Calculated properties

SiN2 in Pa-3, Rh substituting for Si, 1 in 16 by HSE06 → computed width of the largest electronic gap close to E_F 3.858 eV, computed electronic gap between occupied and empty levels 0.997 eV, total magnetic moment per cell 1 μB, largest atomic spin magnetic moment 0.516 μB
alpha-PbO2-type SnO2 in Pbcn by HSE06 → computed width of the largest electronic gap close to E_F 3.139 eV, computed electronic gap between occupied and empty levels 3.139 eV [experiment: SnO2 (Pbcn): band gap 3.74 eV (film, optical transmission)]
CaSnAs2O8 in C2/m, point defect V(Ca)[0], 48-atom cell by HISS (remark: doubtful) → computed width of the largest electronic gap close to E_F 3.173 eV
wolframite-type ScTaO4, point defect Mn(Ta), 1 in 8 by HSE06 → computed width of the largest electronic gap close to E_F 2.528 eV, computed electronic gap between occupied and empty levels 0.837 eV, total magnetic moment per cell 2 μB, largest atomic spin magnetic moment 2.471 μB